Calculated properties

We ran PBEsol on monoclinic TiAl7 [#10] and found that its volume is 16.1 Å³/atom.
When trigonal Ti4CSb2P [#164] is calculated with OFR2, the volume is 16.2 Å³/atom.
We ran r2SCAN on rhombohedral Ga3VO7 [#160] and found that its volume is 11.9 Å³/atom.
We ran HSE06 on tetragonal Cd4SnS5 [#139] and found that its volume is 21.1 Å³/atom.
We ran r2SCAN on triclinic SiGeO4 [#1] (-0.5% (100) biaxial strain) and found that its volume is 12.9 Å³/atom.
When Sc4BiSb3Te4 [I4mm] is calculated with OFR2, the volume is 26.9 Å³/atom.
We ran PBEsol on AlGaSb2 [R3m] (4 + 4 superlattice) and found that its volume is 28.9 Å³/atom.
When trigonal Zr3SSe5 [#157] is calculated with r2SCAN+D3(BJ), the volume is 25.1 Å³/atom.
We ran PBEsol on Ni3Al2Sn [P-3m1] and found that its volume is 12.9 Å³/atom.
We ran vdW-DF3-opt2 on Ti2GeN [R-3m] and found that its volume is 12.8 Å³/atom.
We ran PBEsol on rhombohedral CoNi2Mn [#166] and found that its volume is 10.3 Å³/atom.
We ran r2SCAN+D3(BJ) on Ca2Cu2SbAs [P-6m2] and found that its volume is 21.1 Å³/atom.
We ran HSE06+D3(BJ) on trigonal W3MoS2Se6 [#156] (-0.75% (0001) biaxial strain) and found that its volume is 18.1 Å³/atom.
When rhombohedral B2PSb [#160] (under 4 GPa pressure) is calculated with r2SCAN, the volume is 14.4 Å³/atom.
When cubic ZrIrLiAl [#216] is calculated with HSE06, the volume is 15.5 Å³/atom.
We ran MACE-MPA-0 (machine-learned potential) on tetragonal Cs2KZrOH5 [#107] (+1% strain applied along the [100] axis) and found that its volume is 21.3 Å³/atom.
We ran BLYP on V2Al [Cmcm] and found that its volume is 14.6 Å³/atom.
We ran PBEsol on rhombohedral GaAl3N4 [#160] (+2% (0001) biaxial strain) and found that its volume is 11.1 Å³/atom.
When orthorhombic Ag8CuNi [#65] (-1.5% (001) biaxial strain) is calculated with r2SCAN, the volume is 15.8 Å³/atom.
We ran MACE-MPA-0 (machine-learned potential) on Ti3Te [Cmcm] and found that its volume is 18.2 Å³/atom.
We ran r2SCAN on orthorhombic Mg3ZnO4 [#65] (+2% (001) biaxial strain) and found that its volume is 9.7 Å³/atom.
When orthorhombic AuCa [#63] is calculated with PET-OMAD-S (machine-learned potential), the volume is 27.2 Å³/atom.
We ran PBEsol on hexagonal TiWCAs [#186] and found that its volume is 12.9 Å³/atom.
In experiments on unstrained Sb2O5 (C2/c), the volume is 11.37 Å³/atom (diffraction). We ran r2SCAN on Sb2O5 [Fdd2] (+1% biaxial strain in the (001) plane) and found that its volume is 14.5 Å³/atom.
In experiments on MnSiO3 (P-1), the volume is 11.60 Å³/atom (diffraction). We ran r2SCAN+rVV10 on orthorhombic MnSiO3 [#51] (remark: not the ground state) and found that its volume is 11.7 Å³/atom.
When tetragonal MoRuAu [#107] is calculated with r2SCAN, the volume is 15.7 Å³/atom.
In experiments on BiSe (Fm-3m), the volume is 26.87 Å³/atom (diffraction). We ran HSE06 on rock-salt BiSe and found that its volume is 28.3 Å³/atom.
In the lab, unstrained Mo (Im-3m) shows a volume of 15.59 Å³/atom (diffraction). When bcc Mo (+1.6% (110) biaxial strain) is calculated with LDA, the volume is 15.4 Å³/atom.
When orthorhombic Ba2Sr3Pd [#71] (-1.6% (001) biaxial strain) is calculated with MS0, the volume is 50.8 Å³/atom.
When orthorhombic Ge3Si2 [#44] is calculated with GFN1-xTB (tight binding), the volume is 23.4 Å³/atom.
When tetragonal PdPt7Si4 [#121] is calculated with PBEsol, the volume is 15.3 Å³/atom.
When triclinic FeN4 [#2] (-3% (001) biaxial strain) is calculated with mBEEF, the volume is 7.2 Å³/atom.